{"compound": "C10H15N3O8", "space_group": "P1", "method": "rVV10", "volume per atom [Å³/atom]": 8.5, "observed": "volume = 8.78 Å³/atom (291 K, diffraction)"}